First-principles data

1. SiTe2 (Ibam), +1.5% biaxial strain in the (001) plane: rVV10 (remark: without LO-TO splitting) highest zone-center phonon frequency 381 cm-1
2. Y2AsO2 (I4/mmm): r2SCAN meta-GGA (remark: without LO-TO splitting) highest zone-center phonon frequency 570 cm-1
3. TiSe2Br2 (C2/m), on the lattice of ZrSe2Br2: PET-OMAD-S+D3(BJ) (machine-learned potential) (remark: without LO-TO splitting) highest zone-center phonon frequency 323 cm-1
4. MgZnTe2 (I-42d), -1% biaxial strain in the (110) plane: DFT (PBEsol) (remark: without LO-TO splitting) highest zone-center phonon frequency 257 cm-1
5. Bi2O2Te (I4/mmm), +1% uniaxial strain along [001]: DFT (PBEsol) (remark: without LO-TO splitting) highest zone-center phonon frequency 395 cm-1
6. Ag2Pd3Zn (P4/mmm): HSE06 hybrid DFT (remark: without LO-TO splitting) highest zone-center phonon frequency 207 cm-1
7. AlPt4Ti (Cmmm): MACE-MPA-0 (machine-learned potential) (remark: without LO-TO splitting) highest zone-center phonon frequency 328 cm-1
8. TaCs3O2S2 (Imm2): DFT (PBEsol) (remark: without LO-TO splitting) highest zone-center phonon frequency 823 cm-1
9. CS2 (R-3c), at 8 GPa: HSE06+D3(BJ) (remark: without LO-TO splitting) highest zone-center phonon frequency 1628 cm-1; vs expt.: CS2 (Cmce) at ambient pressure: highest zone-centre phonon = 1530 cm⁻¹ (ATR infrared)
10. AlGaNAs (P-4m2): PET-OMat-S (machine-learned potential) (remark: without LO-TO splitting) highest zone-center phonon frequency 491 cm-1
11. InGa3P2Sb2 (Pm), -4.5% uniaxial strain along [100]: HSE06 hybrid DFT (remark: without LO-TO splitting) highest zone-center phonon frequency 363 cm-1
12. Si3CGe2 (I-4m2), -3.6% uniaxial strain along [110]: GFN1-xTB (tight binding) (remark: without LO-TO splitting) highest zone-center phonon frequency 469 cm-1
13. NiO2 (P63mc), -0.75% biaxial strain in the (0001) plane: vdW-DF-cx (remark: doubtful: it relaxed to a cell whose proportions differ from the given one's by over 8%; without LO-TO splitting) highest zone-center phonon frequency 666 cm-1
14. Hf4CB3 (Pm-3m): HSE06 hybrid DFT (remark: without LO-TO splitting) highest zone-center phonon frequency 587 cm-1
15. Y2Se3 (C2/m), +3% biaxial strain in the (001) plane, other dimensions held: r2SCAN meta-GGA (remark: without LO-TO splitting) highest zone-center phonon frequency 214 cm-1
16. Y2BiO2 (I4/mmm), +4.5% uniaxial strain along [100]: PET-OMat-S (machine-learned potential) (remark: without LO-TO splitting) highest zone-center phonon frequency 511 cm-1